DFT results

We ran PBE on FeNiSi2 (P21) (+2% uniaxial strain along [100]) and found that its volume per atom is 11.2 Å^3/atom.

As measured, BaClF (P4/nmm) has a volume of 23.56 Å³/atom (diffraction). When matlockite-type BaClF is calculated with PW91, the volume per atom is 23.9 Å^3/atom.

We ran PBE+D3(BJ) on B3In2N4P (#160) and found that its volume per atom is 10.2 Å^3/atom.

We ran PBE+D3(BJ) on CaH4Pb (#31) and found that its volume per atom is 12.8 Å^3/atom.

We ran PBE on Hf2Si2SeS (P4mm) (+0.5% uniaxial strain along [001]) and found that its volume per atom is 17.7 Å^3/atom.

When ZrNbN2 (P-6m2) is calculated with PBE, the volume per atom is 11.4 Å^3/atom.

We ran SevenNet-l3i5 (machine-learned potential) on InN4Sc3 (#12) and found that its volume per atom is 11.9 Å^3/atom.

When HfN4NbZr2 (#160) (-1.5% uniaxial deformation along [0001]) is calculated with MACE-MPA-0 (machine-learned potential), the volume per atom is 11.7 Å^3/atom.

When LaY (#156) is calculated with r2SCAN, the volume per atom is 35.2 Å^3/atom.

We ran PET-MAD-S 1.6 (machine-learned potential) on Sn2HgSeTe2 (P-3m1) (-0.5% biaxial strain in the (0001) plane) and found that its volume per atom is 29.2 Å^3/atom.

When Ba2HfO6Zr (#123) is calculated with PBEsol, the volume per atom is 14.5 Å^3/atom.

We ran r2SCAN on CaCdGeP2 (P63mc) (+2% uniaxial strain along [11-20]) and found that its volume per atom is 23.5 Å^3/atom.